Simulation summary

Compound, Space group, System, Functional, Volume [Å³ per atom], experimental value
TaWN2, Pmm2, -1.5% biaxial strain in the (100) plane, DFT-PBE, 10.4, -
aluminium antimonide, -, -, PBE+D3(BJ), 29.3, volume = 28.86 Å³/atom (diffraction)